* orthorhombic Ag₂CsBrCl₂ in Cmcm: PBEsol ΔH_f -0.96 eV per atom
* orthorhombic MoSSe in Pmmn, isolated sheet, 2 layers: HSE06+D3 average distance from each atom to its closest neighbor 2.421 Å, thickness excluding van der Waals radii 9.801 Å, average spacing between adjacent layers 6.459 Å
* monoclinic Pd₂AsTe (010) surface in P2₁/c, 12.9 Å film: PBEsol electronic DOS in a window of about ±0.2 eV centered on the Fermi energy 0.528 states/eV per atom
* monoclinic SiSe₂ (silicon(IV) selenide) in P2₁/c: BEEF-vdW ΔH_f -0.44 eV per atom [measured: SiSe2 (Ibam): formation enthalpy -180 kJ/mol (298 K, thermochemical tables)]
* MnPt3O8 in R-3m: rVV10 (remark: not the ground state) effective mass of electrons 1.20 m0
* orthorhombic Fe₂LaC₂ (010) surface in Fddd, 6.4 Å film: PBEsol work function Φ 3.44 eV
* monoclinic PbAg₂Br₄ in C2/m: HISS theoretical smallest valence-to-conduction band gap at the same k-point 4.003 eV, hole effective mass (harmonic mean over directions) 1.660 m0
* rhombohedral Y₃NO₃ in R3̄m: LDA theoretical largest E_g near the Fermi energy 1.991 eV, theoretical occupied-unoccupied gap 1.991 eV